Calculated properties

In the lab, BaAl2O4 (P63) shows a band gap of 5.8 eV (approximate) and an optical gap of 6.5 eV (roughly, at 10 K, by ultraviolet excitation spectroscopy, on a powder). BaAl2O4 (barium monoaluminate) (space group P212121) was studied in HSE06, where its theoretical least direct gap equals 5.88 eV and its theoretical band gap with spin-orbit coupling equals 5.74 eV.
Within HSE06, CuPt-ordered GaAlAs2 (space group R3m) is found to have a theoretical least direct gap of 1.72 eV, a theoretical band gap with spin-orbit coupling of 1.60 eV and a theoretical least direct gap with spin-orbit coupling of 1.60 eV.